How well do first-principles methods describe Ti3ZnC2 MAX phase?

Lattice constant a. Experiment gives 3.094 Å (powder XRD). Calculations give 3.064 Å with r²SCAN.

Lattice constant c. Experiment gives 18.721 Å (powder XRD). Calculations give 18.51 Å with r²SCAN.